TiPdPt2Si3Ge (Pm, monoclinic), uniaxial strain ∥ [001]: -1.5% / GGA-PBEsol / longest Pd bond length in the first coordination shell: 3.013 angstrom / ⟨ε⊥⟩: 0.597 %
ruthenium aluminide (P4/mmm, tetragonal), at the lattice parameters of RuNi / PW91 / density of states within about 0.2 eV of the Fermi energy: 0.934 states/eV per atom / average vF: 5.347 10⁵ m/s
Hf2W2AlC3 (P-3m1, trigonal), +3% biaxial (0001) strain at constant perpendicular cell length / r2SCAN meta-GGA / density of states within about 0.4 eV of the Fermi energy: 0.315 states/eV per atom / elastic strain energy: 37.88 meV atom⁻¹ / average in-plane normal stress (+ tensile, − compressive): 14.15 GPa
HfNb3Al2C2 (P3m1) / GGA-PBEsol (remark: doubtful: it includes the strain energy of another functional's geometry) / formation energy from the elements: -0.63 eV atom⁻¹
VReS2Te2 (P-6m2, hexagonal), external pressure of 1 GPa / rev-vdW-DF2 / atomic volume: 20.8 Å³ per atom
Hf2TiNbN4 (Imma, orthorhombic), Imma configuration, 46% heteroatomic pairs / r2SCAN meta-GGA / density of states within about 0.4 eV of the Fermi energy: 0.355 states/eV per atom / relative energy vs. P2/m ordering: 0.445 meV atom⁻¹
MgZnO2 (P3m1, trigonal), P3m1 configuration, 17% heteroatomic pairs / GGA-PBEsol (remark: doubtful: it includes the strain energy of another functional's geometry) / formation energy from the elements: -2.05 eV atom⁻¹
rock-salt potassium fluoride, external pressure of 8 GPa / r2SCAN meta-GGA / me*: 0.52 m₀
dicalcium silicate (P2_1/c, monoclinic) / RPBE / calculated energy band gap: 5.16 eV
GaAl3O6 (R3, rhombohedral) / GW (G0W0 from PBE) / calculated energy band gap: 6.95 eV; vs experiment: GaAl3O6 (alloy, R-3c): band gap = 7.88 eV (film, XPS energy-loss onset)
Mg3CdO4 (Pm-3m, cubic), biaxially strained by -1% in the (111) plane / GGA-PBE / atomic volume: 10.8 Å³ per atom
V2B3 (Cmcm, orthorhombic), +4.5% shear deformation between [001] and [010] / GGA-PBE / average nearest-neighbor distance ⟨dNN⟩: 1.932 angstrom / smallest first-neighbour distance of vanadium: 2.210 angstrom / longest V bond length in the first coordination shell: 2.361 angstrom
ZnMn2Te4 (Fd-3m, cubic), biaxially strained by -0.8% in the (110) plane / GGA-PBE / calculated energy band gap: 0.00 eV
lithium oxide (Fm-3m, cubic), external pressure of 1.5 GPa / GGA-PBE / calculated direct band gap: 5.125 eV
TaNb2P3 (P-6m2, hexagonal) / GGA-PBE / elastic constant C44: 187.7 GPa
cubic CaVO3, external pressure of 12 GPa / DFT-LDA (remark: doubtful) / largest local magnetic moment (spin contribution): 0.192 μ_B
Ca2In3As3 (P4mm, tetragonal), uniaxial strain ∥ [110]: -0.5% / r2SCAN meta-GGA / density of states within about 0.2 eV of the Fermi energy: 0.258 states/eV per atom
Cu3HgC (Pm-3m, cubic), biaxially strained by -1.2% in the (001) plane / GGA-PBE / mass per unit volume: 10.54 g/cm³ / average nearest-neighbor distance ⟨dNN⟩: 2.153 angstrom / smallest first-neighbour distance of copper: 1.980 angstrom / longest Cu bond length in the first coordination shell: 2.025 angstrom / (001) out-of-plane strain: 1.028 %
hexagonal InGaO3 (P63/mmc), +1.5% uniaxial strain along [0001] / GGA-PBEsol (remark: doubtful) / harmonic average of the effective mass of holes over crystal directions: 1.676 m₀
LaB2 (I4/mmm, tetragonal), at the lattice parameters of LaC2 / r2SCAN meta-GGA / min. optical phonon freq. at Γ (imag. as negative): 134.2 cm-1
InGaS2, sheet, under an in-plane biaxial strain of -0.5% / optB86b-vdW / calculated direct band gap: 2.160 eV
LiTaTeO6 (Imma, orthorhombic) / GGA-PBEsol / formation energy from the elements: -1.88 eV atom⁻¹
Mg3ZnSi2O8 (R-3m, rhombohedral), biaxially strained by +0.8% in the (0001) plane / GGA-PBEsol / calculated energy band gap: 3.29 eV
Gd2Au2Cd (P4/mbm, tetragonal) / PBE+U / largest local magnetic moment (spin contribution): 7.000 μ_B